Computed values

BiAgLi₂Br₆ in R3, (0001) in-plane biaxial strain of +1% | hybrid DFT (HSE06) | computed E_g 3.60 eV
Sr₄Ba₃O₇ in Immm, uniaxial strain ε = -1.2% along [001] | LMBJ | computed E_g 4.13 eV
Ti₃ZrN₂ in Imma, 8 GPa | DFT (LDA) | computed E_g 0.00 eV
Zn₂AgZr in F-43m | HISS | computed E_g 0.00 eV
Cu2HgSnS4 in I-42m | HISS | computed E_g 1.37 eV [experiment: band gap 0.9 eV (powder, diffuse reflectance)]
Zr₂LaBaO₆ in P4/mmm, cell parameters taken from BaLaTi₂O₆ | optPBE-vdW | computed E_g 0.00 eV
LaSbO₄ in C2/c | hybrid DFT (HSE06) | computed E_g 4.45 eV
Zn₂Cd₃Se₃STe in Cm | vdW-DF3-opt1 | computed E_g 0.21 eV
In₂NSb in P3m1 | DFT (LDA) | computed E_g 0.00 eV
SnLa₃ in Pm-3m | mTASK | computed E_g 0.00 eV
Sn₂Cu₂Ni₃Co in Fmmm | HISS | computed E_g 0.00 eV
Cd₅STe₄ in R3m, cell parameters taken from Hg₅STe₄ | MS-B86bl | computed E_g 0.54 eV
MnSrCs₂I₆ in Fm-3m | HSEsol | computed E_g 3.77 eV
Cd₃Zn₂SSe₄ in Imm2, (001) in-plane biaxial strain of +0.75% | DFT-PBEsol | computed E_g 0.79 eV
PbSi2Ge3 in P3m1, on the lattice of SnSi2Ge3 | hybrid DFT (HSE06) | computed E_g 0.00 eV
orthorhombic PbCsBr₃, uniaxial strain ε = +0.8% along [010] | hybrid DFT (HSE06) | computed E_g 3.68 eV
FeAs₂O in Pmc2₁, uniaxial strain ε = -2.4% along [100] | HSE06+D3(BJ) | computed E_g 1.74 eV
VNbMgO₂F₈ in Cm | DD-r²SCANH | computed E_g 7.80 eV
In3GaSbAs3 in Amm2 | AM05 | computed E_g 0.00 eV
B2 PdCu in Pm-3m, at 8 GPa | MS-B86bl | computed E_g 0.00 eV [experiment: PdCu (Pm-3m) at ambient pressure: band gap 0 eV (metallic, no gap)]
NiLiCsF₆ in P312, cell parameters taken from CsLiPdF₆ | hybrid DFT (HSE06) | computed E_g 4.68 eV
KBO₂ in I-42d | DFT (r2SCAN) | computed E_g 7.32 eV
hcp Mg in P6₃/mmc, uniaxial strain ε = -3.6% along [11-20] | hybrid DFT (HSE06) | computed E_g 0.00 eV [experiment: unstrained Mg (hex, P63/mmc): band gap 0 eV (a metal, no gap)]
TiWCu in P4/nmm, +1.2% biaxial strain in the (110) plane | BEEF-vdW | computed E_g 0.00 eV